We ran AM05 on the (11-20) surface of LiSrP [P63/mmc] (8.7 Å film) (remark: doubtful: it includes the strain energy of another functional's geometry) and found that its surface energy is 0.91 J/m².
When a scheelite-type GdVO4(001) slab (film 5.6 angstroms in thickness) is calculated with DFT (r2SCAN), the net moment is 1.17 μB per atom.
We ran hybrid DFT (HSE06) on hexagonal Sn6GeO8 [P6_3mc, hexagonal] and found that its calculated widest gap near the Fermi level is 2.623 eV and its calculated gap between filled and empty levels is 2.623 eV.
When tetragonal LaCu2P2 [P4/nmm, tetragonal] is calculated with hybrid DFT (HSE06), the density of states within about 0.2 eV of the Fermi level is 0.109 states/eV per atom.
We ran DFT (r2SCAN) on triclinic LaAu10Ag2 [P-1, triclinic] and found that its density of states within about 0.4 eV of the Fermi level is 0.283 states/eV per atom.
When monoclinic Ca3PbAg4Bi4 [Cm, monoclinic] is calculated with DFT (PBEsol), the volume is 26.0 Å³ per atom.
We ran DFT (PBEsol) on monoclinic K2Na2PbO4 [C2/m, monoclinic] and found that its volume is 16.9 Å³ per atom.
We ran DFT (LDA) on a rhombohedral CoPt2Al4(0001) slab [R-3m, rhombohedral] (film 13.5 angstroms in thickness) (remark: doubtful: the average over energy may be far from the value at the Fermi level itself, and can even change the other way) and found that its density of states within about 0.2 eV of the Fermi level is 0.157 states/eV per atom.
When rhombohedral CoCu2Al [R3m, rhombohedral] is calculated with PBEsol+DMFT, the calculated band gap is 0.00 eV.
We ran WC on monoclinic CsC2N5 [C2/c, monoclinic] and found that its calculated widest gap near the Fermi level is 4.388 eV and its calculated gap between filled and empty levels is 4.388 eV.
When a hexagonal Y3PdZn3Ge2(10-10) slab [P-62m, hexagonal] (film 5.9 angstroms in thickness) is calculated with DFT (r2SCAN), the work function is 3.12 eV.
When tetragonal Sc4SiTe3 [I4/mmm, tetragonal] is calculated with MACE-MPA-0 (machine-learned potential), the lowest optical phonon at the zone centre (negative if imaginary) is 58.15 cm⁻¹.
When a tetragonal MgSnN2(110) slab [I-42d, tetragonal] (film 6.8 angstroms in thickness) is calculated with MS1, the calculated smallest direct gap is 1.240 eV. In experiments on bulk MgSnN2 (alloy, Fm-3m), the band gap is 2.3 eV.
We ran rMS-RPBEl on an isolated sheet of 4Hb-TaS2 [P6_3/mmc, hexagonal] (2-layer) and found that its density of states within about 0.2 eV of the Fermi level is 0.592 states/eV per atom.
We ran DFT (PBEsol) on monoclinic Mg2Hg2ZnCd3S8 [Pm, monoclinic] (remark: doubtful: it relaxed to a cell whose proportions differ from the given one's by over 8%) and found that its energy of formation is -0.74 eV per atom.
When the Bi_Cu defect in tetragonal SrCuO2 (on 1 of 8 sublattice sites) is calculated with DFT (r2SCAN) (remark: doubtful: the average over energy may be far from the value at the Fermi level itself, and can even change the other way), the density of states within about 0.4 eV of the Fermi level is 0.165 states/eV per atom.
When the W_Al defect (15-fold site) in triclinic Fe3Al2Si3 [P-1, triclinic] (on 1 of 8 sublattice sites) is calculated with r2SCAN+rVV10, the net spin moment of the cell is 3 μB and the largest spin moment on one atom is 1.185 μB.
We ran DFT (PBEsol) on tetragonal Pd4AuCu [P4/mmm, tetragonal] (remark: without LO-TO splitting) and found that its top optical phonon is 237 cm⁻¹.
We ran r2SCAN+SOC on V substituting for Nb in Ta3NbMo4 [P4/mmm] (1 in 4) and found that its density of states within about 0.4 eV of the Fermi level is 0.713 states/eV per atom.
When the (101) surface of scheelite SrWO4 [I41/a] (9.8 Å film) is calculated with HISS, the calculated band gap is 6.84 eV.
When a neutral As vacancy in Al4P3As [Pmm2] (32-atom cell, from the pure elements) is calculated with DFT (LDA) (remark: doubtful: it includes the strain energy of another functional's geometry), the defect formation energy is 4.15 eV.
We ran DFT (r2SCAN) on AgCd2InSe4 [Fmm2] and found that its volume is 28.5 Å³ per atom.
When the neutral Vac_Na defect in cubic Na3PoF [Pm-3m, cubic] (40-atom supercell, elemental reference states) is calculated with r2SCAN+D4, the defect formation energy is 2.39 eV.
When rhombohedral BaPtGa2 [R-3m, rhombohedral] is calculated with HISS+SOC, the calculated band gap is 0.00 eV.